DFT results

We ran GGA-PBE on TaNbP2 (space group P-6m2) and found that its volume is 16 Å³/atom.
We ran GGA-PBE on rock-salt HfC (space group Fm-3m) (-1.5% uniaxial strain along [001]) and found that its volume is 12 Å³/atom.
We ran vdW-DF-C09 on IrO2 (iridium dioxide) (space group P42/mnm) and found that its volume is 11 Å³/atom. Experiment gives it a volume of 10.68 Å³/atom (diffraction).
We ran GGA-PBEsol on Ni3C (nickel carbide) (space group P6322) and found that its volume is 9 Å³/atom.
When Ti3Pt (space group Pm-3n) is calculated with GGA-PBEsol, the volume is 15 Å³/atom. Experiment gives Ti3Pt (Pm-3n) a volume of 15.91 Å³/atom (diffraction).
When CsO3Br (space group R3m) is calculated with LAK, the volume is 20 Å³/atom.
When LiO3Br (space group R3m) is calculated with LAK, the volume is 16 Å³/atom.
When cubic perovskite CsHgF3 (under an applied pressure of 5 GPa) is calculated with PET-OMAD-S (machine-learned potential), the volume is 18 Å³/atom. Measurements on CsHgF3 (Pm-3m) at ambient pressure find a volume of 19.09 Å³/atom (diffraction).